Simulation summary

Stillinger-Weber (force field) predicts that orthorhombic CdHg₄SeTe₄ [Imm2] has a mean atomic volume of 33 Å³/atom. PET-OMat-S (machine-learned potential) gives orthorhombic PdPtNi₄B₂ [Amm2] a mean atomic volume of 11 Å³/atom. PBEsol predicts that La4Sn2O [I4/mmm] has a mean atomic volume of 29 Å³/atom. PBEsol gives rhombohedral Zr₂GaB [R-3m] a mean atomic volume of 17 Å³/atom. HSE06 predicts that trigonal NaCuTiF₆ [P312] has a mean atomic volume of 13 Å³/atom. PET-MAD-S 1.6 (machine-learned potential) gives monoclinic Mg₄Ag₅AuInHg [P2/m] a mean atomic volume of 18 Å³/atom. SevenNet-l3i5 (machine-learned potential) predicts that triclinic La₂YIn₃Se₅S [P1] has a mean atomic volume of 31 Å³/atom. MACE-MPA-0 (machine-learned potential) predicts that tetragonal TaRu₅Si₄ [P4/mmm] has a mean atomic volume of 13 Å³/atom. r2SCAN predicts that rhombohedral SrRhF₆ [R-3m] has a mean atomic volume of 13 Å³/atom. PET-MAD-S 1.6 (machine-learned potential) gives monoclinic Pt₅Ag [Pm] (remark: doubtful) a mean atomic volume of 16 Å³/atom. SevenNet-l3i5 (machine-learned potential) gives orthorhombic WPt₆Cu₅ [Cmmm] a mean atomic volume of 14 Å³/atom. MACE-MPA-0 (machine-learned potential) gives monoclinic Ca₂ZnGa₆ [C2/m] a mean atomic volume of 20 Å³/atom. r2SCAN predicts that hexagonal Sc₂TeS [P6₃/mmc] has a mean atomic volume of 21 Å³/atom. r2SCAN+D3(BJ)-ATM gives TiAl [R-3m] a mean atomic volume of 17 Å³/atom. PET-OMat-S (machine-learned potential) predicts that tetragonal Ti₃Ni₂ [P4/mmm] has a mean atomic volume of 14 Å³/atom. HSE06+D3 predicts that rhombohedral Sb₆TeO₁₂ [R-3] has a mean atomic volume of 17 Å³/atom. r2SCAN+D3(BJ) predicts that monoclinic Hf₂SnS₅Se [Cm] has a mean atomic volume of 23 Å³/atom. PET-OMat-S (machine-learned potential) gives tetragonal Pt₅Al [P4/mmm] a mean atomic volume of 15 Å³/atom. PET-OMat-S (machine-learned potential) gives Pd8Si2P [C2/m] a mean atomic volume of 15 Å³/atom. r2SCAN gives monoclinic FeSbSe [P2₁/c] a mean atomic volume of 18 Å³/atom. r2SCAN+D3(BJ) gives triclinic CuAsO₂ [P-1] a mean atomic volume of 14 Å³/atom. Experimentally, Pt3Sn (Pm-3m) has a volume of 16.00 Å³/atom (diffraction). PBEsol predicts that Pt3Sn [P63/mmc] has a mean atomic volume of 16 Å³/atom. r2SCAN gives MgCdTa2Cu8 [P-4m2] a mean atomic volume of 14 Å³/atom. HSE06 predicts that triclinic CsRbHg₂ [P-1] has a mean atomic volume of 49 Å³/atom.